1. CoSi2 (space group I4/mmm): PBEsol mean atomic volume 11.7 A^3/atom [lab value: CoSi2 (Fm-3m): volume = 12.87 Å³/atom (diffraction)]
2. NaLiTaNbO6 (space group C2): MACE-MPA-0 (machine-learned potential) mean atomic volume 13.5 A^3/atom
3. Ni₃TeP₃Cl₃ (space group R3), +1.6% uniaxial strain along [0001], other dimensions held: PBE+D3(BJ) D(E) averaged from about 0.2 eV below to about 0.2 eV above EF 0.647 states/eV per atom, E(ε) − E(0) 0.489 meV per atom, uniaxial tensile stress (negative in compression) 0.651 GPa
4. WS₂, isolated sheet, +1% biaxial strain in its plane: HSE06 ionisation energy 6.26 eV